Simulation summary

1. cubic aluminium phosphide: B3LYP theoretical band gap 3.0 eV [experiment: band gap 2.5 eV (sphalerite, 298 K)]
2. Hf₂ZrTiN₄ [Pmmm, #47], O substitutional on N (O(N)) (next to 4 Hf and 2 Ti), site fraction 1/16: MACE-MPA-0 (machine-learned potential) energy of substitution -1.4 eV
3. Ni2GeSi, (100) film, about 9 Å thick, with Ti for the outermost Ge: PBEsol vacuum work function 3.8 eV
4. NaTaO₃ (sodium tantalum oxide) [R3̄, #148]: MACE-MPA-0+D3(BJ) (machine-learned potential) cell volume per atom 13 Å³ per atom [experiment: NaTaO3 (Pnma): volume 12.54 Å³/atom (diffraction)]
5. InAlP₂ [P3m1, #156], neutral vacancy on the Al sublattice (V(Al)), calculated in a cell of 36 atoms: PBE (remark: doubtful) total spin magnetic moment of the cell 0.491 μ_B, highest spin moment of any atom 0.082 μ_B
6. GaAlNP [Cm, #8]: HSE06@PBE theoretical band gap 0.9 eV
7. β-trisilicon tetranitride, In substitutional on Si (In(Si)), site fraction 1/12: mBJ total spin magnetic moment of the cell 0.999 μ_B, highest spin moment of any atom 0.351 μ_B
8. InGa₂As₂Bi (112̄0) surface [P3m1, #156], film thickness 4.3 Å: PBE electron affinity (EA) 3.7 eV
9. Cu₂ZnSnS₄ (copper zinc tin sulfide) [I4̄2m, #121], Bi substitutional on Sn (Bi(Sn)), site fraction 1/4: PBEsol (remark: doubtful: it includes the strain energy of another functional's geometry) energy of substitution 1.1 eV
10. MoSeTe [P6₃mc, #186]: r2SCAN+rVV10 cell volume per atom 23 Å³ per atom
11. IrPtAl₂ (110) surface [P4/mmm, #123], film thickness 4.1 Å: PBE DOS near E_F (about ±0.2 eV) 0.623 states/eV per atom
12. 3C-carborundum (110) surface, 15.5 Å layer with hydrogen surface passivation: PBE VBM depth below vacuum 5.1 eV
13. HfSn3O8 [C2/m], neutral Sn vacancy (site 1 of 2), 36-atom cell, from the pure elements: PBE (remark: doubtful: it includes the strain energy of another functional's geometry) E_form 11.3 eV
14. L12 MnPt3 [Pm-3m], (111) surface, 6.8 Å film: PBE vacuum work function 5.2 eV
15. CaI₂ (calcium diiodide) [Pnnm, #58], (001)-oriented surface, film thickness 9.1 Å: HSE06@PBE theoretical band gap 4.8 eV [experiment: bulk CaI2 (P-3m1): band gap 6.0 eV]
16. YIn₂Cu₃O₆ [C2/m, #12]: PBEsol cell volume per atom 14 Å³ per atom